Computed values

Al4SSe3 (space group P3m1) by SCAN => computed maximum gap around the Fermi energy 1.512 eV, computed energy gap between occupied and unoccupied states 1.512 eV
orthorhombic tridymite (O2Si) (space group C222_1), (110) facet, 4.4 Å thin film by PBE+D3(BJ) => computed lowest direct band-gap energy E_dir 5.489 eV; vs experiment: bulk O2Si (P42/mnm): optical gap = 8.75 eV (single crystal, 290 K, optical absorption threshold)
Cd2S3SeZn2 (space group P3m1), neutral Cd vacancy (V_Cd) (site 2 of 2), 32-atom cell, chemical potentials of the pure elements by DFT (LDA) (remark: doubtful: it includes the strain energy of another functional's geometry) => formation enthalpy 3.98 eV
As5SbSr3Zn6 (space group P31m) by PET-OMAD-S (machine-learned potential) => heat of formation -0.62 eV per atom
CdI2-type I2Mg, 2D sheet, 3-layer stack by rVV10 => ionization potential (IP) 6.46 eV
Cl8GePb2Sn (space group Pm) by DFT-PBE => heat of formation -1.05 eV per atom
HfZr3(11-20) surface (space group P-6m2), 6.4 Å thin film by DFT-PBE (remark: doubtful: it includes the strain energy of another functional's geometry) => surface energy 1.71 J m-2
H6LiNaSi(110) surface (space group F-43m), 10.0 Å thin film by PBE+D3(BJ) => CBM depth below vacuum 2.91 eV
S2Ti (space group P-3m1) by PBE+D3(BJ) => density of states within about 0.4 eV of the Fermi energy 0.213 states/eV per atom
PbSi7 (space group R3m), (11-20) surface, 3.9 Å film by DFT-PBEsol => density of states within about 0.2 eV of the Fermi energy 0.332 states/eV per atom
CuNiSi (space group F-43m) by DFT-PBE (remark: doubtful: it includes the strain energy of another functional's geometry) => heat of formation -0.08 eV per atom
BiPdPtSb(11-20) surface (space group P3m1), 4.2 Å thin film by DFT-PBEsol => E_vac − EF 3.89 eV
AlInMgO4 (space group R3m) by DFT-PBEsol => computed maximum gap around the Fermi energy 2.617 eV, computed energy gap between occupied and unoccupied states 2.617 eV
CsCl-type RuTi(110) surface, 8.7 Å thin film by DFT-PBEsol => E_vac − EF 4.67 eV
wurtzite SZn, N incorporated on the S sublattice (N_S), 1/18 substitution by SevenNet-l3i5 (machine-learned potential) => ΔE_sub 2.80 eV
GeMg2O6Ti (space group R3), neutral Ge-on-Ti antisite (Ge_Ti), 40-atom cell, chemical potentials of the pure elements by DFT-PBE (remark: doubtful: it includes the strain energy of another functional's geometry) => formation enthalpy 4.00 eV